Computed values

| compound | symmetry | case | functional | remark | result | observed |
|---|---|---|---|---|---|---|
| cubic mercury telluride | F-43m, cubic | (110) surface plane, 9.2 Å film | PBE | - | ionization potential 4.86 eV | HgTe (F-43m): ionisation energy 5.5 eV (photoelectric threshold) |
| 2H-aluminum nitride | - | neutral H(i), 48-atom cell, N-rich | PBE+D3 | doubtful: it includes the strain energy of another functional's geometry | defect formation energy 3.66 eV | - |
| Ga5P4Sb | Imm2, orthorhombic | (100) surface plane, 4.0 Å film | MACE-MPA-0 (machine-learned potential) | - | surface energy 0.55 J/m² | - |
| hexagonal germanium dioxide | - | (0001) surface plane, 11.5 Å film | PW91 | - | calculated smallest direct gap 3.336 eV | bulk GeO2 (hexagonal, quartz type, P3121): band gap 6.6 eV |
| HfSnSe3Te | Cm | sheet, 1 layer | WC | - | calculated band gap 0.00 eV | - |
| In3PAsSb | Imm2, orthorhombic | (100) surface plane, 6.6 Å film | PBE | - | ionization potential 4.68 eV | - |
| SiGe | P6_3/mmc, hexagonal | neutral Ge(Si), 32-atom cell, Ge-rich | PBE | doubtful: it includes the strain energy of another functional's geometry | defect formation energy 0.18 eV | - |
| TiNiGe2 | - | (110) slab, about 10 Å thick (on the ordered crystal's own axes), with Pt for the outermost Ni | PBE | - | mean distance to the nearest neighbour 2.481 Å; height between the outermost atoms 8.148 Å; distance from a replaced site to the nearest atom of the rest of the film 2.516 Å | - |
| CuCdSn2O6 | R3, rhombohedral | - | PBEsol | - | calculated band gap 0.00 eV | - |
| NaSbSeTe | R3m, rhombohedral | (11-20) surface plane, 8.4 Å film | HSE06@PBE | - | calculated smallest direct gap 1.667 eV | - |
| PtHg4 | Im-3m, cubic | - | PBE | - | lattice constant a 6.372 Å | a = 6.186 Å (diffraction) |
| Sn2Si3CGe4 | Imm2, orthorhombic | (010) surface plane, 6.0 Å film | r²SCAN | - | density of states within about 0.2 eV of the Fermi level 0.384 states/eV per atom | - |